When Sc$_2$PbS$_4$ (Pnma, orthorhombic) is calculated with r2SCAN+rVV10, the average volume per atom is 21.4 Å^3/atom. Measurements on it find a volume of 21.40 Å³/atom (diffraction).
We ran r2SCAN meta-GGA on beta-SiC and found that its average volume per atom is 10.3 Å^3/atom. Experiment gives it a volume of 10.35 Å³/atom (diffraction).
When Ca2Mo3O8 (P-1) is calculated with r2SCAN+U, the average volume per atom is 13.4 Å^3/atom.
When SnInAgSe$_4$ (I$\bar{4}$, tetragonal) is calculated with r2SCAN+rVV10, the average volume per atom is 27.8 Å^3/atom.
We ran r2SCAN meta-GGA on Sn$_2$Sm$_2$O$_7$ (Fd$\bar{3}$m, cubic) and found that its average volume per atom is 13.3 Å^3/atom.
When BiAuK$_2$ (Cmcm, orthorhombic) is calculated with r2SCAN+rVV10, the average volume per atom is 34.4 Å^3/atom.
We ran r2SCAN meta-GGA on Fe$_5$Sr$_5$O$_{14}$ (Pmmm, orthorhombic) and found that its average volume per atom is 11.9 Å^3/atom.
We ran r2SCAN meta-GGA on GaSrSiH (P3m1, trigonal) and found that its average volume per atom is 18.7 Å^3/atom. In the lab, GaSrSiH (P3m1) shows a volume of 19.00 Å³/atom (diffraction).
We ran HSEsol on GaAgTeS (Cc, monoclinic) and found that its average volume per atom is 25.0 Å^3/atom.
When BiY$_4$Te$_3$ (I4/mmm, tetragonal) is calculated with DFT (PBEsol), the average volume per atom is 28.6 Å^3/atom.
We ran r2SCAN+rVV10 on BiTlS$_2$ (R$\bar{3}$m, rhombohedral) and found that its average volume per atom is 26.8 Å^3/atom. Experimentally, it has a volume of 26.59 Å³/atom (295 K, diffraction).
We ran r2SCAN meta-GGA on W$_2$B (I4/mcm, tetragonal) and found that its average volume per atom is 12.2 Å^3/atom. Measurements on it find a volume of 12.26 Å³/atom (diffraction).
We ran r2SCAN+rVV10 on Cu$_8$Ge$_3$ (P2$_1$/m, monoclinic) and found that its average volume per atom is 12.4 Å^3/atom.
We ran r2SCAN meta-GGA on L12 Al$_3$Sc (treated as non-magnetic) and found that its average volume per atom is 17.1 Å^3/atom.
We ran r2SCAN meta-GGA on Rh$_2$Ge (Fm$\bar{3}$m, cubic) and found that its average volume per atom is 15.4 Å^3/atom. When Rh2Ge (Pnma) is measured, the volume is 13.73 Å³/atom (diffraction).
We ran r2SCAN meta-GGA on IrLuSi (Pnma, orthorhombic) and found that its average volume per atom is 17.0 Å^3/atom. In the lab, IrLuSi (Pnma) shows a volume of 16.97 Å³/atom (diffraction).
When Sr2CuTeO6 (I4/m) is calculated with r2SCAN+rVV10, the average volume per atom is 12.4 Å^3/atom. Experimentally, it has a volume of 12.49 Å³/atom (diffraction).
We ran HSEsol on BaSeF (Cmce, orthorhombic) and found that its average volume per atom is 24.7 Å^3/atom.
We ran B3LYP on GaAl2P3 (Cc) and found that its average volume per atom is 21.1 Å^3/atom.
We ran r2SCAN meta-GGA on Ir$_6$LaSi$_4$ (P$\bar{6}$m2, hexagonal) and found that its average volume per atom is 15.0 Å^3/atom.
When dufrénoysite (Pb$_2$As$_2$S$_5$) is calculated with r2SCAN+rVV10, the average volume per atom is 23.8 Å^3/atom. In experiments on it, the volume is 23.64 Å³/atom (diffraction).
When Au$_4$Ba$_3$Sb$_4$ (Immm, orthorhombic) is calculated with r2SCAN+rVV10, the average volume per atom is 27.4 Å^3/atom.
When ordered Hf$_{2.5}$Zr$_{0.5}$Os$_2$ (P4/mmm, tetragonal) is calculated with r2SCAN meta-GGA, the average volume per atom is 18.1 Å^3/atom.
We ran r2SCAN meta-GGA on Sc3SiC (Pm-3m) and found that its average volume per atom is 17.3 Å^3/atom.